{"formula": "CoPdNi6Ge4", "sg": "P4mm", "case": "1 + 1 superlattice", "xc": "PET-OMat-S (machine-learned potential)", "Voigt–Reuss–Hill shear modulus [GPa]": 35.70, "Hill Young's modulus E_H [GPa]": 99.93, "elastic stiffness c11 [GPa]": 191.9, "elastic stiffness c12 [GPa]": 160.5, "elastic stiffness c13 [GPa]": 126.0, "elastic stiffness c33 [GPa]": 291.4}
{"formula": "CsHoSe2", "sg": "No. 166", "xc": "DFT (PBEsol)", "lattice parameter a [angstrom]": 4.195, "c [angstrom]": 24.57, "density ρ [g/cm^3]": 6.064, "average nearest-neighbour interatomic distance [angstrom]": 3.028, "average distance from Se to its 3 nearest neighbors [angstrom]": 2.858}
{"formula": "4H-SnSe2", "xc": "rev-vdW-DF2", "volume [Å³/atom]": 26.3, "measured": "SnSe2 (P-3m1): volume 25.73 Å³/atom (diffraction)"}
{"formula": "MgCaSbI", "case": "atomically thin sheet, parallel bilayer, I-on-Sb stacking", "xc": "HSEsol", "computed E_gap [eV]": 2.07}
{"formula": "ReGaSi", "sg": "P4/nmm", "xc": "BLYP", "E_form [eV per atom]": -0.04}
{"formula": "Cu2NiLa", "sg": "No. 160", "xc": "DFT (PBEsol)", "E_form [eV per atom]": -0.18}
{"formula": "SiGeSe2S2", "sg": "No. 1", "case": "1/1 SL", "xc": "r2SCAN+D3(BJ)", "volume [Å³/atom]": 25.6}
{"formula": "Sb2S2Te", "case": "atomically thin sheet, parallel bilayer, S-on-Te stacking", "xc": "TASK", "ionization potential [eV]": 5.93}
{"formula": "fcc Co", "xc": "GW (G0W0@PBEsol)", "computed E_gap [eV]": 0.00, "measured": "band gap 0 eV (A1, metallic, no gap)"}
{"formula": "In2Au", "sg": "No. 194", "xc": "r2SCAN meta-GGA", "E_form [eV per atom]": -0.15, "measured": "In2Au (Fm-3m): formation enthalpy -18 kcal/mol (298.15 K)"}
{"formula": "Li2RbTlTeSe", "sg": "No. 6", "case": "4/4 SL", "xc": "MACE-MPA-0 (machine-learned potential)", "E_form [eV per atom]": -0.95}
{"formula": "HfRbCsF4Br2", "sg": "No. 10", "case": "2/2 SL", "xc": "WC", "computed E_gap [eV]": 4.93}
{"formula": "SrSnN2", "sg": "I-42d", "xc": "HSE06 hybrid DFT", "density ρ [g/cm^3]": 5.724, "average nearest-neighbour interatomic distance [angstrom]": 2.195, "lattice parameter a [angstrom]": 5.890, "c [angstrom]": 7.839, "average distance from Sr to its 4 nearest neighbors [angstrom]": 2.577}
{"formula": "MgMoZrC", "sg": "No. 186", "xc": "PET-OMat-S (machine-learned potential)", "bulk modulus B_0 [GPa]": 95}
{"formula": "CaMgTaN3", "sg": "C2", "xc": "PET-MAD-S 1.6 (machine-learned potential)", "Voigt–Reuss–Hill shear modulus [GPa]": 60.64, "Hill Young's modulus E_H [GPa]": 157.9, "frequency of the highest optical mode at Γ in the computed cell [cm-1]": 808.9, "ν_H": 0.302, "polycrystalline longitudinal elastic wave velocity v_l [km s⁻¹]": 6.132, "transverse acoustic velocity v_T in polycrystalline form [km s⁻¹]": 3.264}
{"formula": "Zr2Co2Pd", "sg": "Immm", "xc": "DFT (PBEsol)", "density of states N(E) averaged over approximately E_F ± 0.4 eV [states/eV per atom]": 0.968}